Computed values

Compound & Symmetry & Case & Functional & Remark & Result & measured \\
\hline
Ba2ZrTiO6 & P4mm & -3.6% biaxial strain in the (001) plane, other dimensions held & DFT-PBE & doubtful & directional harmonic mean hole mass ⟨1/m_h*⟩⁻¹ 1.171 m0; energy relative to the unstrained structure 48.00 meV atom⁻¹ & - \\
MgCeLuGe2 & Cmmm & - & DFT-PBEsol & - & volume 21.7 Å3/atom & - \\
trigonal Te & - & -1.5% biaxial strain in the (10-10) plane & DFT (LDA) & - & calculated band gap 0.00 eV & unstrained Te (P3121): band gap = 0.33 eV \\
InGaP2 & P3m1 & +4.5% biaxial strain in the (0001) plane & HSE06@PBE & - & calculated E_g^dir 0.804 eV & unstrained InGaP2 (alloy, F-43m): band gap = 1.9 eV (295 K) \\
Zn2SnSiO6 & R3 & +2.25% shear strain between [0001] and [1-100] & PBE+D3(BJ) & - & calculated E_g^dir 1.826 eV & - \\
MnTe & P63/mmc & at 2 GPa & DFT-PBEsol & - & net magnetization 0.00 Bohr magnetons per atom & - \\
InGaZnO4 & R3m & - & PET-MAD-S 1.6+D3(BJ) (machine-learned potential) & - & volume 11.5 Å3/atom & - \\
Na2Co3F8 & R-3m & - & rev-vdW-DF2 & - & calculated density 3.666 g/cm3; mean nearest-neighbor separation 2.077 angstrom; unit cell dimension a 6.150 angstrom; lattice parameter c 15.54 angstrom; ⟨d_NN⟩ (Na site, 3-fold coordination) 2.260 angstrom & - \\